First-principles data

| crystal | space group | case | expt. | theory | result |
|---|---|---|---|---|---|
| orthorhombic SnSi | Pmma | - | - | DFT-LDA | computed bandgap 0.00 eV |
| α-quartz GeO2 | P3221 | - | density 4.228 g/cm³ (hexagonal, α-quartz type), a = 4.982, c = 5.659 Å (hexagonal) | GGA-PBE | volumetric mass density 4.047 g/cc; average nearest-neighbor distance ⟨dNN⟩ 1.765 Å; lattice parameter a 5.080 Å; unit-cell parameter c 5.762 Å; closest interatomic contact involving germanium 1.765 Å |
| 2H-SiC | P63mc | initial structure: wurtzite | volume 10.34 Å³/atom (diffraction) | Vashishta (force field) | volume 10.2 Å3/atom |
| GaSc7N8 | Pmm2 | - | - | SevenNet-0 (machine-learned potential) | lowest zone-center optical phonon frequency (negative if imaginary) 125.2 1/cm |